DFT results

IrHg [P4/mmm] by DFT-r2SCAN → maximum local magnetic moment 0.33 Bohr magnetons, saturation magnetic polarisation Js 0.12 T, absolute DOS spin polarization at EF 40 %, min(E_non-FM) − EFM 1 meV per magnetic atom
AcCuSe2 [P21/c] by DFT-r2SCAN → magnetization M 0.00 μ_B/atom
orthorhombic HgAuTeI [#24] by r2SCAN+rVV10 → theoretical band gap Eg 1.71 eV
orthorhombic EuGa₂ intermetallic [#71] by DFT-r2SCAN → mass density 7.21 g/cc, energy relative to the most stable decomposition products 31 meV/atom, energy of cohesion 3.23 eV atom⁻¹, Fermi-level density of states 0.46 per eV per atom
orthorhombic TlGaO₂ (thallium gallium oxide) [#19] by DFT-r2SCAN → mass density 7.99 g/cc, energy relative to the most stable decomposition products 16 meV/atom, energy of cohesion 4.21 eV atom⁻¹
tetragonal La₂MoO₆ (lanthanum molybdenum oxide) [#142] by DD-r2SCANH with spin-orbit coupling → theoretical band gap Eg 4.84 eV [observed: optical gap 3.65 eV (at an unstated temperature, by reflection spectroscopy, on a powder)]
orthorhombic FeCrO₂(OH)₂ [#43] by a test of r2SCAN's magnetic order (no splitting calculated) → average altermagnetic spin splitting (HSE06) 0.000 eV
cubic MoSeBr [#216] by HSE06+D3 → theoretical smallest direct gap 1.78 eV, mass density 6.83 g/cc, energy relative to the most stable decomposition products 20 meV/atom
orthorhombic lithium chromium oxide [#36] by r2SCAN+U → volume per atom 8.9 Å³/atom [observed: LiCrO2 (R-3m): volume 8.76 Å³/atom (diffraction)]
NiMn(PO4)2 [C2/m] by DFT-r2SCAN → mass density 4.12 g/cc, energy relative to the most stable decomposition products 14 meV/atom
tetragonal LiNiSn intermetallic [#129] by DFT-r2SCAN → mass density 5.70 g/cc, energy relative to the most stable decomposition products 94 meV/atom, energy of cohesion 3.39 eV atom⁻¹, Fermi-level density of states 0.46 per eV per atom
tetragonal chromium(II,III) oxide [#141] by r2SCAN+U → mass density 5.02 g/cc, energy relative to the most stable decomposition products 81 meV/atom
monoclinic Si₅As₃H [#11] by r2SCAN+rVV10 → volume per atom 21.1 Å³/atom
orthorhombic Rb₂FeCrS₄ (rubidium iron chromium sulfide) [#70] by DFT-r2SCAN → enthalpy of formation -1.13 eV atom⁻¹
orthorhombic NbNCl [#59] by HSE06+D3 → theoretical band gap Eg 0.00 eV
BaPd2Ge2 [I4/mmm] by DFT-r2SCAN → enthalpy of formation -0.69 eV atom⁻¹
KLi2Ag3S3 [P6322] by r2SCAN+rVV10 → volume per atom 20.8 Å³/atom
hexagonal YPdSb (yttrium palladium antimonide) [#186] by DFT-r2SCAN → magnetization M 0.00 μ_B/atom
hexagonal PrCrGe₃ (praseodymium chromium germanide) [#194] by DFT-PBE → mass density 7.15 g/cc, energy relative to the most stable decomposition products 43 meV/atom, Fermi-level density of states 0.42 per eV per atom
Ce3Ru7Si6 [Cmmm] by DFT-r2SCAN → maximum local magnetic moment 0.95 Bohr magnetons, saturation magnetic polarisation Js 0.12 T, absolute DOS spin polarization at EF 37 %, min(E_non-FM) − EFM 15 meV per magnetic atom
M-type LuTaO4 [C2/c] by an estimate of Ce³⁺'s light (PBEsol ΔSCF and a learned potential's force constants) → predicted Stokes shift ΔS of the Ce³⁺ activator 0.37 eV, estimated FWHM of each of the two Ce³⁺ emission bands at 300 K 273 meV
Mg3BN3 [P63/mmc] by DFT-r2SCAN → mass density 2.41 g/cc, energy relative to the most stable decomposition products 16 meV/atom, energy of cohesion 4.71 eV atom⁻¹ [observed: density 2.39 g/cm³ (hexagonal, Mg3BN3(I), low-pressure phase)]
ThFe2SiC [Cmcm] by DFT-r2SCAN → volume per atom 14.7 Å³/atom
orthorhombic lithium hexafluorophosphate [#36] by DFT-r2SCAN → magnetization M 0.00 μ_B/atom
AgAuF6 [P42/mcm] by r2SCAN+rVV10 → mass density 6.67 g/cc, energy relative to the most stable decomposition products 0 meV/atom, energy of cohesion 2.75 eV atom⁻¹
trigonal LiURuO₆ (lithium uranium ruthenium oxide) [#163] by r2SCAN+U → mass density 7.17 g/cc
orthorhombic EuGaAlS₄ (europium gallium aluminum sulfide) [#40] by DFT-PBEsol → Hubbard-I promotion energy of an f electron into empty conduction states 2.7 eV
CsZr2O3N [P-1] by r2SCAN+rVV10 → magnetization M 0.00 μ_B/atom
tetragonal TlAlSi₂S₆ [#140] by DFT-HSE06 → theoretical band gap Eg 3.30 eV
Ca2Rh9B6 [P6/mmm] by DFT-r2SCAN → mass density 7.74 g/cc, energy relative to the most stable decomposition products 2 meV/atom, energy of cohesion 5.90 eV atom⁻¹, Fermi-level density of states 0.22 per eV per atom
orthorhombic YPoCl [#59] by r2SCAN+rVV10 → enthalpy of formation -1.90 eV atom⁻¹
orthorhombic La₆Mn₄P₄O₇ [#49] by DFT-r2SCAN → maximum local magnetic moment 3.77 Bohr magnetons, saturation magnetic polarisation Js 0.00 T